Q: What does HSE06 give for KAgBi2O4 [C2/m]?
A: The calculated band gap is 3.05 eV.

Q: What does an optimally tuned hybrid with spin-orbit coupling give for CdGaAlS4 [I-4]?
A: The calculated band gap is 4.51 eV.

Q: What does HSE06 give for ThNCl [P4/nmm]?
A: The calculated band gap is 3.58 eV.
In experiments on ThNCl (P4/nmm), the band gap is 3.79 eV (UV-vis diffuse reflectance).

Task: estimate the PBE result for Si2C2O [R-3m].
Answer: calculated band gap 1.79 eV

Task: estimate the HSE06 result for Rb2PdSe6 [P42/m].
Answer: calculated band gap 1.49 eV

Q: What does r²SCAN give for Li7Rh5Cu2B4 [Cmmm]?
A: The calculated band gap is 0.00 eV.

Q: What does r²SCAN give for Mg2FeOsO6 [R3]?
A: The calculated band gap is 1.29 eV.

Q: What does HSE06 give for zavaritskite (BiOF)?
A: The calculated band gap is 4.52 eV.
Experimentally, it has a band gap of 3.64 eV.

Q: What does r²SCAN give for Ba3Fe2O8 [C2/m]?
A: The calculated band gap is 0.31 eV.

Task: estimate the DD-r²SCANH with spin-orbit coupling result for CuPS4 [C2/c].
Answer: calculated band gap 1.94 eV

Q: What does HSE06 give for CaMgCu2As2 [P-3m1]?
A: The calculated band gap is 0.31 eV.

Q: What does r²SCANh give for hexagonal LiCdBO3?
A: The calculated band gap is 3.63 eV.

Q: What does r²SCAN+U give for AlCr3O6 [R3]?
A: The calculated band gap is 3.13 eV.

Task: estimate the r²SCAN result for Cu2Si2O5 [P-1].
Answer: calculated band gap 2.43 eV

Q: What does HSE06 give for LaSbOTe2 [R-3m]?
A: The calculated band gap is 1.31 eV.

Task: estimate the HSE06 result for ZnPS3 [C2/m].
Answer: calculated band gap 3.19 eV
Measurements on ZnPS3 (C2/m) find an optical gap of 3.4 eV.

Task: estimate the r²SCANh result for Li5CuO4 [C2/m].
Answer: calculated band gap 2.35 eV

Q: What does HSE06 give for SrCaAg2As2 [P-3m1]?
A: The calculated band gap is 0.31 eV.

Task: estimate the HSE06 result for LiSrSb [F-43m].
Answer: calculated band gap 2.28 eV

Q: What does PBE give for UAsTe [I4/mmm]?
A: The calculated band gap is 0.00 eV.
As measured, it has a band gap of 0 eV (UGeTe type, metallic, no gap).

Task: estimate the PBE result for YFe3Rh2 [P6/mmm].
Answer: calculated band gap 0.00 eV

Task: estimate the DD-r²SCANH with spin-orbit coupling result for LiCuTiBr6 [P1].
Answer: calculated band gap 1.85 eV

Q: What does r²SCAN give for CoFeO2(OH)2 [P21/c]?
A: The calculated band gap is 0.71 eV.

Task: estimate the r²SCAN result for Cu2MnO4 [Pmmn].
Answer: calculated band gap 0.27 eV

Q: What does HSE06 give for GeF3 [Fm-3m]?
A: The calculated band gap is 5.28 eV.

Q: What does HSE06 give for RbVO2 [I-42d]?
A: The calculated band gap is 1.76 eV.

Task: estimate the HSE06 result for BeB2S4 [I-42m].
Answer: calculated band gap 2.67 eV

Q: What does r²SCAN give for K2Mg(CO3)2 [R-3m]?
A: The calculated band gap is 4.90 eV.

Task: estimate the HSE06 result for Ag2SnTe2 [P-3m1].
Answer: calculated band gap 0.77 eV

Q: What does r²SCAN give for GdRh4B [P6/mmm]?
A: The calculated band gap is 0.00 eV.

Task: estimate the HSE06 result for alpha-BaCu2Se2.
Answer: calculated band gap 1.69 eV
In the lab, BaCu2Se2 (Pnma) shows an optical gap of 1.8 eV (roughly, at room temperature, by optical transmission and diffuse reflectance, on a polycrystal).

Q: What does r²SCAN give for ThPtAsN [P4/nmm] (ISPIN = 1)?
A: The calculated band gap is 0.00 eV.